hexagonal La$_2$O$_3$ was studied in r2SCANh, where its isotropic shear modulus equals 44.2 GPa, its isotropic Young's modulus equals 118 GPa, its isotropic Poisson's ratio equals 0.341, its elastic constant C11 equals 218 GPa, its elastic constant C12 equals 129 GPa and its elastic constant C13 equals 86.4 GPa. Within optB88-vdW, rock-salt HfC (Fm-3m) is found to have a lattice constant a of 4.650 Å. Measurements on it find a = 4.644 Å (NaCl type). Within PBE0, tistarite (Ti$_2$O$_3$) is found to have a spin moment of Ti of 0.60 μB. Within DFT (PBEsol), LaOs$_4$Sb$_{12}$ (Im$\bar{3}$) is found to have a lattice constant a of 9.307 Å. Measurements on LaOs4Sb12 (Im-3) find a = 9.308 Å. Tl-2212 (Tl$_2$Ba$_2$CaCu$_2$O$_8$) was studied in HSE06, corrected for spin-orbit coupling, where its formation energy equals -1.5 eV per atom. Within r2SCAN0, wolframite-type MgWO4 (P2/c) is found to have an electronic permittivity of 3.77. MnNi (P4/mmm) was studied in OFR2, where its formation energy equals -0.2 eV per atom. PtSe$_2$ (P$\bar{3}$m1) was studied in revPBE+D3, where its volume equals 19 Å³ per atom. Experiment gives it a volume of 20.18 Å³/atom (diffraction). Within revPBE, Fe$_3$Al$_2$Si$_4$ (Cmcm) is found to have a formation energy of -0.4 eV per atom. Fe$_2$MnGa (Fm$\bar{3}$m) was studied in BEEF-vdW, where its volume equals 12 Å³ per atom. Ba$_2$B$_{10}$O$_{17}$ (P$\bar{1}$) was studied in BEEF-vdW, where its computed band gap equals 5.9 eV. TiBr$_2$ (P$\bar{3}$m1) was studied in rev-vdW-DF2, where its formation energy equals -1.1 eV per atom. Experiment gives TiBr2 (P-3m1) a formation enthalpy of -402 kJ/mol (298.15 K). sodium β-alumina (NaAl$_{11}$O$_{17}$) was studied in vdW-DF3-opt2, where its elastic constant C33 equals 257 GPa, its elastic constant C44 equals 37.4 GPa and its elastic constant C66 equals 99.3 GPa. As measured, it has a C33 of 230 GPa (beta alumina, single crystal, optical interferometry), a C44 of 50 GPa (beta alumina, single crystal, inelastic neutron scattering) and a C66 of 108 GPa (beta alumina, single crystal, optical interferometry). wurtzite-stannite Cu$_2$CdSiS$_4$ was studied in DFT (PBE), where its volume equals 20 Å³ per atom. Experiment gives it a volume of 19.24 Å³/atom (diffraction). Bi2Mo2O9 (P21/c) was studied in PBE+D3 (remark: D3 may have made this false), where its volume equals 15 Å³ per atom. Experiment gives it a volume of 14.81 Å³/atom (diffraction). Within r2SCAN, corrected for spin-orbit coupling, Tl$_2$S (R3) is found to have a formation energy of -0.4 eV per atom. Experiment gives Tl2S (anti-CdI2 type) a formation enthalpy of -97 kJ/mol.